DFT results

[PET-MAD-S 1.6+D3(BJ) (machine-learned potential)] Sr2Cl2BrI (R3m): atomic volume = 33.7 Å^3/atom
[DFT-PBEsol] SnPb2SeTe2 (P-3m1), under uniaxial strain of -1.2% in the [11-20] direction: atomic volume = 30.8 Å^3/atom
[DFT-PBEsol] Nb4AsP3 (C2): atomic volume = 15.9 Å^3/atom
[PET-OMAD-S (machine-learned potential)] MgZnO2 (P4mm), under uniaxial strain of -0.75% in the [001] direction: atomic volume = 9.5 Å^3/atom
[MACE-MPA-0 (machine-learned potential)] Ni2PI (R-3m) (remark: doubtful: it relaxed to a cell whose proportions differ from the given one's by over 8%): atomic volume = 18.3 Å^3/atom
[DFT-PBE] Ti3Ta3Al2C4 (P-3m1), ε_biax = +1.6% in the (11-20) plane: atomic volume = 13.4 Å^3/atom
[GFN1-xTB (tight binding)] Ga5AlN6 (R3): atomic volume = 12.8 Å^3/atom
[MACE-MPA-0 (machine-learned potential)] NbZr2W3N6 (P3m1): atomic volume = 11.2 Å^3/atom
[PBE+D3(BJ)] 2H-AlN, under uniaxial strain of +1.2% in the [0001] direction: atomic volume = 10.5 Å^3/atom [expt.: unstrained AlN (P63mc): volume = 10.43 Å³/atom (diffraction)]
[DFT-PBEsol] Ge5Sn (I-4m2): atomic volume = 24.7 Å^3/atom
[GFN1-xTB (tight binding)] BN (Fmm2), -1% uniaxial strain along [010]: atomic volume = 9.2 Å^3/atom [expt.: unstrained BN (F-43m): volume = 5.91 Å³/atom (diffraction)]
[MACE-MPA-0 (machine-learned potential)] Ca3HfCAs2 (P-6m2): atomic volume = 25.1 Å^3/atom
[SevenNet-0 (machine-learned potential)] TiV3O8 (P2/m), +0.5% biaxial strain in the (001) plane: atomic volume = 10.4 Å^3/atom
[PET-MAD-S 1.6 (machine-learned potential)] TiNbAlC (P-6m2), +1% uniaxial strain along [0001]: atomic volume = 14.2 Å^3/atom
[MACE-MPA-0 (machine-learned potential)] Si (Pm-3m): atomic volume = 16.0 Å^3/atom [expt.: Si (Fd-3m): volume = 20.02 Å³/atom (diffraction)]
[DFT (LDA)] TaSiC2 (P3m1), under uniaxial strain of -3% in the [11-20] direction: atomic volume = 11.8 Å^3/atom
[PET-MAD-S 1.6 (machine-learned potential)] HfMoPt8 (P-1), under uniaxial strain of -2.4% in the [001] direction: atomic volume = 15.6 Å^3/atom
[SevenNet-l3i5 (machine-learned potential)] SrZn2Sb2 (P-3m1): atomic volume = 28.0 Å^3/atom [expt.: volume = 27.06 Å³/atom (diffraction)]
[DFT-PBEsol] AuSb4 (C2/c): atomic volume = 26.5 Å^3/atom
[DFT-PBE] InAl2GaO6 (R3), ε_biax = +1% in the (0001) plane: atomic volume = 10.1 Å^3/atom
[PBE+D2] SiO2 (Ima2): atomic volume = 17.8 Å^3/atom [expt.: SiO2 (P3221): volume = 12.58 Å³/atom (298 K, diffraction)]
[DFT-PBE] Pt3IrSi4 (Pm): atomic volume = 15.1 Å^3/atom
[MACE-MPA-0 (machine-learned potential)] Cd4MnTe5 (Imm2): atomic volume = 36.0 Å^3/atom
[DFT-PBEsol] LiSr3IrO6 (R-3c), ε_biax = -0.5% in the (0001) plane: atomic volume = 13.3 Å^3/atom